Calculations on alpha-silver gallium oxide in R-3m, no. 166 ((0001) plane strained biaxially by -2%) with r²SCAN yield a volume per atom of 11.6 A^3/atom. Experiment gives unstrained AgGaO2 (Pna21) a volume of 13.59 Å³/atom (293 K, diffraction).

With rVV10, we obtain for CaO<sub>4</sub> in P2/m, no. 10 a volume per atom of 12.8 A^3/atom.

Calculations on Sn<sub>2</sub>Ga<sub>2</sub>SrBa in P4mm, no. 99 with HISS yield a volume per atom of 31.0 A^3/atom.

Calculations on ordered PtSi<sub>0.5</sub>Ge<sub>0.5</sub> in Pmc2<sub>1</sub>, no. 26 with HSE06 yield a volume per atom of 15.6 A^3/atom.